DFT results

Crystal & Space group & Case & Method & Remark & Result & lab value \\
\hline
cerium rhenium nitride (Ce₂ReN₃) & Immm & (001) facet & r2SCAN+rVV10 & - & specific surface energy 1.8 J m-2 & - \\
calcium nickel germanide (CaNi₂Ge₂) & I4/mmm & (103) facet, spin-restricted & r²SCAN & - & E_vac − E_F 4.0 eV & - \\
CsAs4O6Cl & P6/mmm & - & vdW-DF3-opt2 & - & volume per atom 19 Å^3/atom & - \\
SiO2: α-quartz with 2 C and 1 N added, and 2 O removed, in charge state +1, structure 0e5d00 & - & - & PBEsol & - & energy relative to the initial configuration -1.07 eV & - \\
ThGa₂ intermetallic & P6/mmm & - & GGA-PBE & - & mass per unit volume 9.18 g/cm³; energy above the convex hull of competing phases -57 meV atom⁻¹; E_coh 4.48 eV atom⁻¹; DOS(E_F) 0.20 per eV per atom & - \\
GaSe containing 10^18 Cd atoms/cm³, grown at 900 °C and anion richness 0.75 (0 = anion-poor, 1 = anion-rich) & - & - & HSE06 defect energies in mass action & - & log10 of the p-type carrier density in 1/cm³ 16.24 & - \\
TlNbOCl₄ & C2 & - & HSE & - & calculated E_g^dir 2.97 eV & - \\
hexagonal PtPb & - & (101̄0) facet & RPBE & - & energy of hydrogen adsorption with the revised Perdew–Burke–Ernzerhof (RPBE) functional -0.43 eV; RPBE E_ad(CO) -1.20 eV; ΔE(*H) − ΔE(*CO) (GGA-RPBE) 0.77 eV & - \\
Pd overlayer on Rh/Ag(111) & - & - & RPBE & - & d-band center -1.83 eV & - \\
thorium rhodium germanide (ThRh₂Ge₂) & I4/mmm & - & r2SCAN+rVV10 & - & magnetic moment per atom 0.0 μ_B/atom & - \\
TiHg intermetallic & P4/nmm & - & r2SCAN+rVV10 & - & formation enthalpy -0.1 eV atom⁻¹ & - \\
SnS with 10% SnSe, doped with 10^17.8 cm⁻³ Na, grown at 300 °C with anion share 0.85 & - & - & HSE (33% exact exchange) defect energies in mass action & - & log10 of the p-type carrier density in 1/cm³ 18.04; supersaturation Δμ -0.256 eV & - \\
SmPd₂Au₃ intermetallic & Imm2 & - & LDA & - & volume per atom 18 Å^3/atom & - \\
alpha-PbO2-type GeO₂ & - & - & r²SCAN & - & mass per unit volume 6.35 g/cm³; energy above the convex hull of competing phases 36 meV atom⁻¹; E_coh 4.97 eV atom⁻¹ & GeO2 (phase not stated): cohesive energy 340.9 kcal/mol (atomization energy per formula unit); GeO2 (tetragonal, P42/mnm): density 6.28 g/cm³ (single crystal) \\
rubidium strontium germanide (RbSr₄Ge₅) & Cmcm & (010) facet & GGA-PBE & - & specific surface energy 0.1 J m-2 & - \\
GaIn₃As₄ at a strain of −0.7% & - & - & golden rule with model ε(q) on k·p from HSE with spin-orbit coupling, exact exchange interpolated by composition & - & log10 of the direct Auger recombination coefficient for electrons -28.06 cm⁶/s & - \\
GaAs containing 10^17 Zn atoms/cm³, grown at 875 °C and anion richness 0.45 (0 = anion-poor, 1 = anion-rich) & - & - & HSE (33% exact exchange) defect energies in mass action & an upper limit & log10 of the compensating charge density in cm⁻³ 12 & - \\
Sr₂Pt₂Al intermetallic & Immm & (001) facet & GGA-PBE & - & E_vac − E_F 2.1 eV & - \\
Li₂Ti₄Os₂Rh₃ intermetallic & I4/mmm & - & r2SCAN+rVV10 & - & calculated electronic band gap 0.0 eV & - \\
LiNiIn₂ intermetallic & Fm3̄m & - & r2SCAN+rVV10 & - & magnetic moment per atom 0.0 μ_B/atom & - \\
BaPtZn intermetallic & P4/nmm & (001) facet & r2SCAN+rVV10 & - & specific surface energy 0.4 J m-2 & - \\
AcAuH2 & Fm-3m & - & r2SCAN+rVV10 & - & volume per atom 16 Å^3/atom & - \\
FeOCl-type TiNBr & - & (001) facet & r2SCAN+rVV10 & - & IP 6.6 eV & - \\
α-TaO(PO₄) & - & - & a hybrid's calculation of manganese's light (HSE06 ΔSCF on r2SCAN+U's structure, scaled to measurement) & - & photon energy of the ²E_g → ⁴A_2g line of tetravalent manganese 1.56 eV & - \\
calcium platinum gallium carbide (Ca₂PtGaC₆) & P6̄m2 & - & a learned potential, on slabs that it relaxed and DFT didn't & - & area-weighted surface energy of the Wulff shape (MLIP-relaxed slabs, no DFT relaxation) 1.09 J m-2; Wulff area fraction of the main facet family from slabs relaxed with a machine-learning potential but not with DFT 53 %; equilibrium crystal shape (ECS) flatness (slabs relaxed by ML potential, not DFT) 3.55; elongation of the Wulff construction from slabs optimized with a machine learning interatomic potential but not with DFT 1; sphericity of the equilibrium crystal shape from slabs relaxed with a machine-learning potential rather than DFT 0.72 & - \\
potassium beryllium antimonide (KBeSb) & P6₃/mmc & - & r2SCAN+rVV10 & - & magnetic moment per atom 0.0 μ_B/atom & - \\
sodium thulium sulfide (NaTmS₂) & R3̄m & - & r²SCAN & - & volume per atom 22 Å^3/atom & volume 21.88 Å³/atom (293 K, diffraction) \\
TlBF₄ & Pnma & (001) facet & band alignment in G0W0 (on r2SCAN's bands) & - & G0W0 ionization potential 10.35 eV; G0W0 electron affinity of the most stable surface 1.00 eV & - \\
calcium gold silicide (CaAu₂Si₂) & I4/mmm & - & r²SCAN & - & formation enthalpy -0.5 eV atom⁻¹ & - \\
Tl₂TeI₆ & P2₁/c & - & HSE & - & calculated E_g^dir 2.16 eV & optical gap 1.47 eV (optical) \\
ordered Cd₀.₆Zn₀.₄Cl₂ & R3̄m & (0001) facet & r2SCAN+rVV10 & - & specific surface energy 0.1 J m-2 & - \\
barium silicide (Ba₂Si) & Pnma & (100) facet & r2SCAN+rVV10 & - & specific surface energy 0.6 J m-2 & - \\